When InNbF5 (space group Imma, No. 74) is calculated with HSE06, the calculated smallest direct band-gap energy E_g,dir is 2.39 eV.

When Cs2Mg2Po3 (space group C2/m, No. 12) is calculated with HSE06, the calculated smallest direct band-gap energy E_g,dir is 1.65 eV, the calculated electronic band gap E_g with SOC included is 1.16 eV and the calculated lowest direct energy gap with spin–orbit effects is 1.18 eV.

When Rb2USe3 (space group C2/m, No. 12) is calculated with HSE06, the calculated smallest direct band-gap energy E_g,dir is 2.41 eV.

When LiBi2IrO6 (space group P2_1/c, No. 14) is calculated with HSE06, the calculated smallest direct band-gap energy E_g,dir is 1.46 eV.

We ran HSE06 on BaIn2UBr8 (space group P2/m, No. 10) and found that its calculated smallest direct band-gap energy E_g,dir is 2.17 eV.

When Zr3Br2Cl4 (space group P3m1, No. 156) is calculated with HSE06, the calculated smallest direct band-gap energy E_g,dir is 1.91 eV and the calculated electronic band gap E_g with SOC included is 0.99 eV.

When Tl3YNp2Te6 (space group C2/m) is calculated with HSE06, the calculated smallest direct band-gap energy E_g,dir is 1.71 eV.

We ran HSE06 on BaCuP (space group I4_1md, No. 109) and found that its calculated smallest direct band-gap energy E_g,dir is 0.91 eV and its calculated electronic band gap E_g with SOC included is 0.89 eV.

We ran HSE06 on Rb3AgCu2F9 (space group P-3m1) and found that its calculated smallest direct band-gap energy E_g,dir is 0.56 eV.

When CaOsF6 (space group R-3, No. 148) is calculated with r2SCAN, the calculated smallest direct band-gap energy E_g,dir is 0.78 eV and the calculated electronic band gap E_g with SOC included is 0.74 eV.

We ran HSE06 on Ga2V2O7 (space group C2/c, No. 15) and found that its calculated smallest direct band-gap energy E_g,dir is 2.46 eV.

We ran HSE06 on GaF3 (space group Cmcm, No. 63) and found that its calculated smallest direct band-gap energy E_g,dir is 7.73 eV and its calculated electronic band gap E_g with SOC included is 7.73 eV. Experimentally, GaF3 (R-3c) has a band gap of 9.8 eV. Experimentally, GaF3 (rhombohedral, R-3c) has a band gap of 9.6 eV.

We ran HSE06 on KHAs2O6 (space group P2_1/c, No. 14) and found that its calculated smallest direct band-gap energy E_g,dir is 5.14 eV and its calculated electronic band gap E_g with SOC included is 5.12 eV.

We ran HSE06 on TbBiBr6 (space group C2, No. 5) (remark: 4f levels left out) and found that its calculated smallest direct band-gap energy E_g,dir is 4.44 eV.

When Li3NdTm2Se6 (space group C2/m, No. 12) is calculated with r2SCAN (remark: 4f levels left out), the calculated smallest direct band-gap energy E_g,dir is 2.47 eV.

We ran HSE06 on CsNbCl6 (space group C2/c, No. 15) and found that its calculated smallest direct band-gap energy E_g,dir is 3.41 eV and its calculated electronic band gap E_g with SOC included is 3.38 eV.

When C16H15ClN2O2S (space group P-1, No. 2) is calculated with HSE06, the calculated smallest direct band-gap energy E_g,dir is 4.14 eV and the calculated electronic band gap E_g with SOC included is 4.11 eV.

When Na4NpO4(OH)3·2H2O (space group P-1, No. 2) is calculated with HSE06, the calculated smallest direct band-gap energy E_g,dir is 3.59 eV, the calculated electronic band gap E_g with SOC included is 3.29 eV and the calculated lowest direct energy gap with spin–orbit effects is 3.30 eV.

When CsSbTeO6 (space group Imma, No. 74) is calculated with HSE06, the calculated smallest direct band-gap energy E_g,dir is 3.00 eV, the calculated electronic band gap E_g with SOC included is 2.63 eV and the calculated lowest direct energy gap with spin–orbit effects is 3.00 eV.

We ran HSE06 on Fr2AgGaF6 (space group Fm-3m, No. 225) and found that its calculated smallest direct band-gap energy E_g,dir is 4.79 eV, its calculated electronic band gap E_g with SOC included is 4.73 eV and its calculated lowest direct energy gap with spin–orbit effects is 4.73 eV.

When C7H11Cl3O (space group P-1, No. 2) is calculated with r²SCAN+rVV10, the calculated smallest direct band-gap energy E_g,dir is 3.62 eV.

We ran r²SCAN+rVV10 on PuCl4 (space group Cmmm) and found that its calculated smallest direct band-gap energy E_g,dir is 1.21 eV and its calculated electronic band gap E_g with SOC included is 0.97 eV.

We ran HSE06 on C7H9ClN4O4S (space group P-1, No. 2) and found that its calculated smallest direct band-gap energy E_g,dir is 2.83 eV and its calculated electronic band gap E_g with SOC included is 2.74 eV.

We ran HSE06 on K2MnBr4Cl2 (space group I4/mmm, No. 139) and found that its calculated smallest direct band-gap energy E_g,dir is 1.13 eV.

When Ba4FeGa2S6F4 (space group Pnma) is calculated with HSE06, the calculated smallest direct band-gap energy E_g,dir is 3.35 eV.

We ran r2SCAN on LiTlMoO4 (space group Cm, No. 8) and found that its calculated smallest direct band-gap energy E_g,dir is 4.27 eV and its calculated electronic band gap E_g with SOC included is 3.81 eV.

We ran HSE06 on cubanite (CuFe2S3) (space group Pnma) and found that its calculated smallest direct band-gap energy E_g,dir is 1.98 eV.

We ran GW (G0W0 from r²SCAN) on BiZn2VO6 (space group P-1, No. 2) and found that its calculated smallest direct band-gap energy E_g,dir is 4.69 eV, its renormalisation factor Z at the valence-band maximum is 0.76, its renormalisation factor Z at the conduction-band minimum is 0.73, its calculated electronic band gap E_g with SOC included is 4.63 eV and its calculated lowest direct energy gap with spin–orbit effects is 4.66 eV. Experimentally, it has a band gap of 2.4 eV (powder, diffuse reflectance).

We ran r²SCAN+rVV10 on KNa2Tl3Cl6 (space group C2/m, No. 12) and found that its calculated smallest direct band-gap energy E_g,dir is 3.81 eV and its calculated electronic band gap E_g with SOC included is 3.34 eV.

We ran HSE06 on C6H3N2SBr (space group P-1, No. 2) and found that its calculated smallest direct band-gap energy E_g,dir is 3.30 eV and its calculated electronic band gap E_g with SOC included is 3.24 eV.

We ran HSE06 on CsNbSBr4 (space group C2, No. 5) and found that its calculated smallest direct band-gap energy E_g,dir is 2.79 eV and its calculated electronic band gap E_g with SOC included is 2.64 eV.

When MgZn2As2 (space group P-3m1, No. 164) is calculated with GW (G0W0 from r²SCAN), the calculated smallest direct band-gap energy E_g,dir is 1.70 eV, the renormalisation factor Z at the valence-band maximum is 0.78, the renormalisation factor Z at the conduction-band minimum is 0.79, the calculated electronic band gap E_g with SOC included is 0.79 eV and the calculated lowest direct energy gap with spin–orbit effects is 1.61 eV.